Calculated properties

Q: What does PBEsol give for HgBa2CuO4 in P4/mmm (+1.5% uniaxial strain along [100], other dimensions held)?
A: The density of states within about 0.2 eV of the Fermi energy is 0.091 states/eV per atom and the E_strained − E_unstrained is 1.441 meV per atom.

Q: What does PBEsol give for CuCo in Cmmm, orthorhombic?
A: The total magnetic moment per atom is 0.82 μB/atom.

Q: What does PBEsol give for Pd3CoGeSi3 in Pm, monoclinic (P = 2 GPa)?
A: The density of states within about 0.2 eV of the Fermi energy is 0.295 states/eV per atom.

Q: What does rev-vdW-DF2 give for ordered CuS0.5Se0.5 in P3m1, trigonal?
A: The calculated band gap is 0.00 eV.

Q: What does HSE06@PBE give for indium(II) telluride in P6_3/mmc, hexagonal?
A: The calculated band gap is 0.71 eV.
When InTe (P63/mmc) is measured, the band gap is 1.8 eV (film, 2 layers, scanning tunnelling spectroscopy).

Q: What does PBEsol give for Be3Na2S4 in P-6m2, hexagonal (+1.2% equibiaxial strain in (0001))?
A: The static relative permittivity is 6.7.

Task: estimate the PBEsol result for GeHfO3 in I4/m, tetragonal (P = 0.5 GPa).
Answer: electron effective mass m* 0.46 m0

Q: What does r2SCAN+rVV10 give for WVN2Se2 in P4/mmm, tetragonal (+1.5% equibiaxial strain in (001)) (remark: doubtful: the average over energy may be far from the value at the Fermi level itself, and can even change the other way)?
A: The density of states within about 0.2 eV of the Fermi energy is 0.396 states/eV per atom and the spin polarization near E_F is 6.88 %.